Nb₅Pd₄P₄ (space group I4/m) by DFT-r2SCAN -> average volume per atom 15.0 A^3/atom; vs lab value: volume 14.86 Å³/atom (295 K, diffraction)